DFT results

[GFN1-xTB (tight binding)] BN (P-6m2): volume = 9 Å³ per atom [expt.: BN (F-43m): volume = 5.91 Å³/atom (diffraction)]
[MACE-MPA-0 (machine-learned potential)] V4Ni4GaSi3 (vanadium nickel gallium silicide) (P-43m, no. 215): volume = 14 Å³ per atom
[PBEsol] CaPbZr2O6 (Pmm2) (remark: doubtful): hole mass (harmonic mean over directions) = 2.627 m_e
[MACE-MPA-0 (machine-learned potential)] L12 lanthanum tristannide (Pm-3m, no. 221): volume = 28 Å³ per atom [expt.: volume = 27.34 Å³/atom (diffraction)]
[MS2] Sr2HfRuO6 (P4/mmm): volume = 13 Å³ per atom
[PBEsol] ordered Zr0.5Ti0.5Si (Pmn21, no. 31) (remark: doubtful: the average over energy may be far from the value at the Fermi level itself, and can even change the other way): density of states within about 0.2 eV of the Fermi level = 0.291 states/eV per atom
[LDA] Zn2Sb2O5 (P-3m1, no. 164) (remark: doubtful: it includes the strain energy of another functional's geometry): formation energy = -1.1 eV per atom
[GW (G0W0 from PBE)] BeCdZnS3 (P3m1): theoretical smallest direct gap = 2.815 eV